Simulation summary

Q: What does MACE-MPA-0 (machine-learned potential) give for a neutral H interstitial in MgZnGa2Al2O8 in Imm2 (28-atom cell, from the pure elements)?
A: The formation energy is 2.6 eV.

Task: estimate the rev-vdW-DF2 result for phosphorus substituting for tellurium (site 3 of 3) in Hf₄S₄SeTe₃ in P1 (1 of 6 replaced) (remark: doubtful: it relaxed to a cell whose proportions differ from the given one's by over 8%).
Answer: density of states within about 0.4 eV of the Fermi energy 0.207 states/eV per atom

Q: What does PBEsol give for the (11-20) surface of PtNiAgAl3 in P3m1 (4.3 Å film)?
A: The surface energy γ is 1.6 J/m^2.

Task: estimate the PBEsol result for Al substituting for Hg (7-fold site) in CsHg in P-1 (1 in 16).
Answer: ΔE_sub 1.1 eV

Task: estimate the r²SCAN result for germanium substituting for bismuth in YSc₂CBi in P2/m (1 of 6 replaced).
Answer: cell parameter a 4.575 Å, b-axis lattice constant 4.565 Å, unit-cell parameter c 4.890 Å, average of the 12 shortest interatomic distances from the doping site 3.235 Å and relative variation of the volume per atom -1.291 %

Task: estimate the SevenNet-0 (machine-learned potential) result for cementite (triiron carbide) in Pnma.
Answer: volume per atom 9 A^3/atom
Measurements on it find a volume of 9.68 Å³/atom (200 K, diffraction).

Task: estimate the WC result for a (001) thin film of Nb₂Co₇ (approximately 12 Å thick).
Answer: magnetic moment 0.8 μB/atom

Task: estimate the LDA result for lithium chloride(100) in P4₂/mnm (13.1 Å thick film) (remark: doubtful: it includes the strain energy of another functional's geometry).
Answer: surface energy γ 0.2 J/m^2

Q: What does r2SCAN+rVV10 give for BaIrNiSi₂(100) in I-4m2 (6.0 Å thick film)?
A: The E_vac − EF is 3.3 eV.

Task: estimate the r²SCAN result for a neutral selenium self-interstitial in scandium sesquiselenide in P-31c (supercell of 40 atoms, under selenium-rich conditions).
Answer: formation energy 1.6 eV

Q: What does PBEsol give for the (100) surface of YTaO4 in Pmn21 (3.5 Å film)?
A: The EA is 2.3 eV.

Task: estimate the HSE06 result for Y5Bi4Se in I4/m.
Answer: density of states within about 0.2 eV of the Fermi energy 0.205 states/eV per atom

Q: What does r2SCAN+SOC give for a neutral indium-on-gallium antisite in ZrIn₂Ga in P4/mmm (32-atom supercell, elemental reference states) (remark: doubtful: it includes the strain energy of another functional's geometry)?
A: The formation energy is 0.3 eV.

Q: What does r²SCAN give for the (110) surface of MgNi2H3 in Cmce (8.0 Å film)?
A: The surface energy γ is 1.1 J/m^2.

Task: estimate the DSH+SOC result for InAl₃P₃As in Amm2.
Answer: calculated max. energy gap near EF 1.691 eV and calculated highest occupied to lowest unoccupied eigenvalue gap 1.691 eV

Task: estimate the r2SCAN+rVV10 result for a neutral oxygen monovacancy (next to 1 Ni and 2 Pt) in CaNiPt₃O₈ in R-3m (26-atom supercell, elemental reference states) (remark: doubtful: it includes the strain energy of another functional's geometry).
Answer: formation energy 2.9 eV

Task: estimate the r2SCAN+rVV10 result for nickel substituting for aluminum (next to 2 Al and 10 Pt) in Pt₅Al₃ in Pbam (1 of 12 replaced) (remark: doubtful: the average over energy may be far from the value at the Fermi level itself, and can even change the other way).
Answer: density of states within about 0.4 eV of the Fermi energy 0.337 states/eV per atom

Q: What does rVV10 give for Bi2Sb2S3Se3 in Pmc21?
A: The volume per atom is 27 A^3/atom.

Task: estimate the PBEsol result for Zr₂Nb₂CN in P4mm.
Answer: bulk modulus 195 GPa

Q: What does rSCAN give for 1T-zirconium(IV) telluride in P-3m1?
A: The density of states within about 0.4 eV of the Fermi energy is 0.255 states/eV per atom.

Q: What does HSE06 give for a neutral Pb-on-Tl antisite in Tl2PbHfSe4 in C2/c (32-atom cell) (remark: doubtful: a hybrid seldom loses a moment, so this one has probably kept a false state from its start)?
A: The calculated max. energy gap near EF is 0.837 eV, the calculated highest occupied to lowest unoccupied eigenvalue gap is 0.000 eV, the total spin magnetic moment of the cell is 0.000 Bohr magnetons and the largest atomic spin magnetic moment is 0.000 Bohr magnetons.

Task: estimate the HSE06+D3 result for PbCdI₄ in C2/m.
Answer: mean interlayer d-spacing 7.113 Å

Task: estimate the r²SCAN result for the (101) surface of Fe4Rh5Zn in P4/mmm (11.6 Å film).
Answer: magnetic moment 1.8 μB/atom

Task: estimate the TASK result for CsRbTe₃(110) in Cmc2₁ (20.5 Å thick film).
Answer: EA 2.5 eV